{"formula": "trigonal GeMgN₂", "sg": "#156", "xc": "DFT (r2SCAN)", "average volume per atom [Å³ per atom]": 12}
{"formula": "tetragonal Al₃Ir₂Mn", "sg": "#123", "xc": "DFT (r2SCAN)", "remark": "doubtful", "average volume per atom [Å³ per atom]": 14}
{"formula": "KAgAsCl6", "sg": "C2", "xc": "r²SCAN+SOC", "average volume per atom [Å³ per atom]": 29}
{"formula": "L12 MnNi₃", "case": "-2% uniaxial strain along [001]", "xc": "r²SCAN+rVV10", "average volume per atom [Å³ per atom]": 11, "experiment": "unstrained MnNi3 (Pm-3m): volume = 11.60 Å³/atom (diffraction)"}
{"formula": "Ti6HfNb2In3", "sg": "Cmmm", "case": "+1.2% biaxial strain in the (001) plane", "xc": "DFT (PBEsol)", "average volume per atom [Å³ per atom]": 18}
{"formula": "monoclinic KLa₂NbO₆", "sg": "#12", "case": "-1.5% biaxial strain in the (010) plane", "xc": "DFT (PBEsol)", "average volume per atom [Å³ per atom]": 15}
{"formula": "triclinic AlCdGaSe₃Te", "sg": "#1", "xc": "vdW-DF3-opt2", "average volume per atom [Å³ per atom]": 27}
{"formula": "trigonal CaNi₂PdZn₂", "sg": "#164", "xc": "hybrid DFT (HSE06)", "average volume per atom [Å³ per atom]": 16}
{"formula": "Ga3NP2", "sg": "Imm2", "case": "+0.8% biaxial strain in the (001) plane", "xc": "MACE-MPA-0+D3(BJ) (machine-learned potential)", "average volume per atom [Å³ per atom]": 17}
{"formula": "tetragonal NbO₃Sr", "xc": "DFT (r2SCAN)", "average volume per atom [Å³ per atom]": 13, "experiment": "NbO3Sr (Pnma): volume = 13.07 Å³/atom (diffraction)"}
{"formula": "tetragonal CdPb₂S₂Se", "sg": "#139", "xc": "DFT (PBEsol)", "average volume per atom [Å³ per atom]": 25}
{"formula": "orthorhombic As₃GaIn₃Sb", "sg": "#38", "xc": "DFT (LDA)", "average volume per atom [Å³ per atom]": 27}
{"formula": "orthorhombic AsNb₄P₃", "sg": "#25", "case": "-4.5% biaxial strain in the (001) plane", "xc": "DFT (PBEsol)", "average volume per atom [Å³ per atom]": 15}
{"formula": "A15 GeNb₃", "case": "-1.5% uniaxial strain along [110]", "xc": "hybrid DFT (HSE06)", "average volume per atom [Å³ per atom]": 17, "experiment": "unstrained GeNb3 (Pm-3n): volume = 17.25 Å³/atom (diffraction)"}
{"formula": "orthorhombic CdMgO₆Zn₄", "sg": "#25", "xc": "PET-OMat-S+D3(BJ) (machine-learned potential)", "average volume per atom [Å³ per atom]": 13}
{"formula": "tetragonal GaIr₂Mg", "sg": "#123", "case": "-1.5% biaxial strain in the (100) plane", "xc": "DFT (PBEsol)", "average volume per atom [Å³ per atom]": 14}